Calculated properties

alpha-Ga2O3 (space group R-3c), -2.4% biaxial strain in the (10-10) plane; DFT (r2SCAN); lowest zone-centre optic mode frequency (negative when imaginary) 164.3 cm-1; ⟨ε∞⟩ 3.951; directionally averaged long-wavelength refractive index 1.988; vs observed: Ga2O3 (R-3c): refractive index 2.01 (film, 269 nm, at 633 nm, spectroscopic ellipsometry); unstrained Ga2O3 (α, corundum, R-3c): electronic permittivity 3.69
Ga2AlBP4 (space group Amm2); DFT (r2SCAN); lowest zone-centre optic mode frequency (negative when imaginary) 90.09 cm-1
CoNi3In4 (space group Im-3m); DFT (PBEsol); lowest zone-centre optic mode frequency (negative when imaginary) 56.04 cm-1
AgAuSn2 (space group P4/mmm); DFT-LDA; lowest zone-centre optic mode frequency (negative when imaginary) 38.49 cm-1
AlN (space group R3m); DFT (r2SCAN); lowest zone-centre optic mode frequency (negative when imaginary) 145.0 cm-1; mean phonon thermal conductivity κph at a temperature of 300 K 230.6 W/m·K; κ_lat ⊥ c at 300 K 254.0 W/m·K; orientation-averaged phonon thermal conductivity at 300 K for isotopically pure material 230.8 W/m·K; vs observed: AlN (2H, P63mc): thermal conductivity 2.85 W/(cm K); AlN (P63mc): thermal conductivity 180 W/(m K) (ceramic, sintered)
cubic Mg2Si; DFT (PBEsol); lowest zone-centre optic mode frequency (negative when imaginary) 260.8 cm-1; mean phonon thermal conductivity κph at a temperature of 300 K 11.06 W/m·K; orientation-averaged phonon thermal conductivity at 300 K for isotopically pure material 11.76 W/m·K; vs observed: thermal conductivity 7.9 W/(m K) (298 K, lattice part)
Ca4TaNbN6 (space group C2); hybrid DFT (HSE06); lowest zone-centre optic mode frequency (negative when imaginary) 68.59 cm-1
GaAl5PAs5 (space group P3m1); PET-OMAD-S (machine-learned potential); lowest zone-centre optic mode frequency (negative when imaginary) 39.09 cm-1
ordered VS1.25Te0.75 (space group P3m1); r²SCAN+D3(BJ); lowest zone-centre optic mode frequency (negative when imaginary) -63.43 cm-1
AgIrS2 (space group R3m); PET-OMat-S (machine-learned potential); lowest zone-centre optic mode frequency (negative when imaginary) -31.27 cm-1
Ni2Cu2Sn (space group I4mm); DFT (PBEsol); lowest zone-centre optic mode frequency (negative when imaginary) 111.7 cm-1
Li4OI2 (space group I4/mmm); SevenNet-0 (machine-learned potential); lowest zone-centre optic mode frequency (negative when imaginary) 50.68 cm-1
CrAsS4 (space group C2/m); rVV10; lowest zone-centre optic mode frequency (negative when imaginary) 96.86 cm-1
PdCo8 (space group I4/mmm), +2% biaxial strain in the (001) plane; MEAM (force field); lowest zone-centre optic mode frequency (negative when imaginary) 145.5 cm-1
Ba4Li3AgSb4 (space group Imm2); DFT (PBEsol); lowest zone-centre optic mode frequency (negative when imaginary) 55.40 cm-1
Ga4Al2P5Sb (space group P3m1), in the unit cell of Ga4Al2As5Sb; hybrid DFT (HSE06); lowest zone-centre optic mode frequency (negative when imaginary) 45.24 cm-1
ordered AlP0.25Sb0.75 (space group P3m1); DFT (r2SCAN); lowest zone-centre optic mode frequency (negative when imaginary) 45.12 cm-1
TaVCu6Zn4 (space group I4/mmm); DFT (r2SCAN); lowest zone-centre optic mode frequency (negative when imaginary) 87.71 cm-1
Si5C (space group P3m1), on the lattice of Ge5C; DFT-LDA; lowest zone-centre optic mode frequency (negative when imaginary) 114.8 cm-1
PtSBr2 (space group P21/m), (100)-plane biaxial strain: -2%; DFT-LDA; lowest zone-centre optic mode frequency (negative when imaginary) 47.40 cm-1
ordered Ge0.4Sn0.6 (space group R3m), +4.5% (0001) biaxial strain, out-of-plane dimension fixed; DFT (r2SCAN); lowest zone-centre optic mode frequency (negative when imaginary) 31.29 cm-1
L12 Pt3Ge; DFT (r2SCAN); lowest zone-centre optic mode frequency (negative when imaginary) 24.71 cm-1
MgZn3S4 (space group P-4m2); DFT (PBEsol); lowest zone-centre optic mode frequency (negative when imaginary) 69.92 cm-1; ⟨ε∞⟩ 5.542; directionally averaged long-wavelength refractive index 2.354; ne − no -0.030
CsSnFBr2 (space group P21/m), at p = 1.5 GPa; HSE03+SOC; lowest zone-centre optic mode frequency (negative when imaginary) 19.29 cm-1